Calculated properties

We ran r2SCAN meta-GGA on substitutional Au on the Pt site (Au_Pt) (next to 6 Y) in Y6Pt13Ga4 (Im-3m) (sublattice concentration 1/26) and found that its substitution energy is 1.08 eV.

We ran HSEsol on the (110) CaYPt2 surface (Fm-3m) (4.9 Å thick film) (remark: doubtful) and found that its DOS near E_F (about ±0.2 eV) is 0.510 states/eV per atom.

When a neutral Mn self-interstitial (Mn_i) in SrMnTeO6 (P312) (pure-element reservoirs, 27-atom supercell) is calculated with r2SCAN meta-GGA, the defect formation energy is 0.02 eV.

When a 2D sheet of ordered Hf0.5Zr0.5SeTe (Pm) (4 ML) is calculated with r2SCAN meta-GGA (remark: doubtful), the ionization potential is 5.04 eV.

When O substituting for N in AlBNP (Pmc21) (1 in 8) is calculated with HSE06 hybrid DFT, the theoretical maximum gap around the Fermi energy is 1.566 eV and the theoretical gap between the highest occupied and lowest unoccupied levels is 0.000 eV.

When Pt3Ni7 (C2/m) is calculated with r2SCAN meta-GGA, the shortest nearest-neighbor distance is 2.520 angstrom.

When EuRhAl4Si2 (P4/mmm) is calculated with DFT (PBEsol), the length of lattice vector a is 4.143 angstrom and the c-axis length is 8.200 angstrom. When it is measured, a = 4.176, c = 8.289 Å (295 K, diffraction).

We ran r2SCAN meta-GGA on V substituting for Zr (site 2 of 2) in Mg2Zr3O8 (C2/m) (1 in 6) and found that its length of lattice vector a is 10.03 angstrom, its length of lattice vector b is 6.157 angstrom, its c-axis length is 5.390 angstrom, its average distance from the dopant site to its 6 nearest neighbors is 1.972 angstrom and its atomic volume change ΔΩ/Ω_0 is -2.937 %.

When substitutional Sn on the Mg site (Sn_Mg) in MgLa2Y (C2/m) (sublattice concentration 1/8) is calculated with r2SCAN meta-GGA, the length of lattice vector a is 7.598 angstrom, the length of lattice vector b is 7.601 angstrom, the c-axis length is 9.861 angstrom, the average distance from the dopant site to its 12 nearest neighbors is 3.514 angstrom and the atomic volume change ΔΩ/Ω_0 is -0.251 %.

When substitutional W on the Ta site (W_Ta) in Ba2LuTaO6 (barium lutetium tantalate) (Fm-3m) (sublattice concentration 1/4) is calculated with HSE06 hybrid DFT (remark: doubtful: differences from other cells or methods may come from unequal k-meshes, smearings or other settings), the theoretical maximum gap around the Fermi energy is 3.127 eV and the theoretical gap between the highest occupied and lowest unoccupied levels is 0.963 eV.

When the (001) pyrite-type iron ditelluride surface (Pa-3) (6.2 Å thick film) is calculated with r2SCAN+rVV10, the γ_surf is 0.95 J/m².

We ran r2SCAN+D3(BJ) on the (010) LaYO4 surface (Cm) (7.9 Å thick film) and found that its ionization potential is 4.14 eV.

We ran DFT (PBEsol) on the (110) Ca3ZrPd4 surface (P4/mmm) (7.2 Å thick film) and found that its workfunction is 3.39 eV.

We ran PET-MAD-S 1.6 (machine-learned potential) on substitutional B on the C site (B_C) (site 1 of 4) in Si8C7Ge (Amm2) (sublattice concentration 1/14) and found that its substitution energy is 0.98 eV.

When Ti3MoGa2 (P4/mmm) is calculated with DFT (PBEsol), the mean atomic volume is 15.4 Å^3/atom.

When Pd2AuZn3 (P4/mmm) is calculated with r2SCAN meta-GGA, the DOS near E_F (about ±0.4 eV) is 0.285 states/eV per atom.

When the (111) surface of Rb2ReCl6 (Fm-3m) (23.0 Å film) is calculated with HSEsol (remark: not the ground state), the magnetic moment is 0.33 μ_B/atom.

We ran r2SCAN+rVV10 on the (001) CaCoF4 surface (I41/a) (10.9 Å thick film) and found that its ionization potential is 5.83 eV.

We ran DFT (PBEsol) on Ba3PbV2O8 (Amm2) and found that its DOS near E_F (about ±0.4 eV) is 0.348 states/eV per atom, its spin polarization near E_F is 72.14 %, its largest local magnetic moment (spin contribution) is 0.645 Bohr magnetons and its E_mix (ref. Ba2VO4 and Pb2VO4, both I4/mmm) is -2.819 meV/atom.

When Zn substituting for In (site 4 of 7) in In7P2Sb5 (Cm) (1 in 21) is calculated with r2SCAN meta-GGA, the length of lattice vector a is 7.754 angstrom, the length of lattice vector b is 4.472 angstrom, the c-axis length is 25.92 angstrom, the average distance from the dopant site to its 4 nearest neighbors is 2.623 angstrom and the atomic volume change ΔΩ/Ω_0 is -1.456 %.

We ran DFT (PBEsol) on a neutral Hf antisite on the Rh site (Hf_Rh) (14-fold site) in HfRh3Ge2 (P63/mmc) (36-site supercell) and found that its DOS near E_F (about ±0.4 eV) is 0.414 states/eV per atom.

We ran HSE06 hybrid DFT on a neutral vacancy on the S sublattice (V_S) (site 6 of 6) in ordered Cd0.125Zn0.875S0.75Te0.25 (P3m1) (pure-element reservoirs, 48-atom supercell) and found that its defect formation energy is 3.91 eV.

We ran DFT (PBEsol) on Y6MnSn2 (P-62m) and found that its shear sound speed (polycrystalline) is 2.287 km s⁻¹ and its elastic Debye temperature θ_D is 253.7 K.

We ran r2SCAN meta-GGA on the (0001) YZr3 surface (P63/mmc) (7.8 Å thick film) and found that its DOS near E_F (about ±0.2 eV) is 1.589 states/eV per atom.